DFT results

| Crystal | Symmetry | Method | Remark | ω_max(Γ) [cm⁻¹] | measured |
|---|---|---|---|---|---|
| 2H beta-GaSe | - | PBE+D3(BJ) | without LO-TO splitting | 310 | highest zone-centre phonon 306.4 cm⁻¹ (hexagonal layered (beta), single crystal, Raman scattering) |
| Al2PAs | P3m1 | r2SCAN | without LO-TO splitting | 469 | - |